First-principles data

Measurements on ZrGeO4 (I41/a) find a volume of 10.41 Å³/atom (diffraction). Calculations on scheelite-type ZrGeO4 with revPBE yield a volume per atom of 11.0 Å^3/atom.

With WC, we obtain for zinc-blende SiGe (-2.25% biaxial strain in the (001) plane) a volume per atom of 20.6 Å^3/atom.

With SevenNet-0 (machine-learned potential), we obtain for Ba3ZrTi2O9 [P4/mmm] a volume per atom of 13.9 Å^3/atom.

With r2SCAN meta-GGA, we obtain for BiTiBaNaO6 [F-43m] (at 12 GPa) a volume per atom of 12.4 Å^3/atom.

Experimentally, SnMg2 (Fm-3m) at ambient pressure has a volume of 25.80 Å³/atom (diffraction). With SCAN, we obtain for antifluorite SnMg2 (at 3 GPa) a volume per atom of 24.3 Å^3/atom.

With SevenNet-0 (machine-learned potential), we obtain for Al2AsSb [R3m] (+1.6% biaxial strain in the (10-10) plane) a volume per atom of 27.0 Å^3/atom.

Calculations on Na6CTe [R-3m] with AM05 yield a volume per atom of 27.4 Å^3/atom.

Calculations on CoRu4 [R-3m] (-2.4% biaxial strain in the (0001) plane) with DFT (PBE) yield a volume per atom of 12.9 Å^3/atom.

Calculations on HfZrCN [R3m] with DFT (PBE) yield a volume per atom of 12.4 Å^3/atom.

Calculations on Zr2SrBaO6 [Pmm2] with SevenNet-0 (machine-learned potential) yield a volume per atom of 15.1 Å^3/atom.

Calculations on ZnSnS2 [P-6m2] (at 1.5 GPa) with rev-vdW-DF2 yield a volume per atom of 25.6 Å^3/atom.

Calculations on WTa2CN2 [Pm] (+2.4% uniaxial strain along [001]) with PET-OMat-S (machine-learned potential) yield a volume per atom of 11.6 Å^3/atom.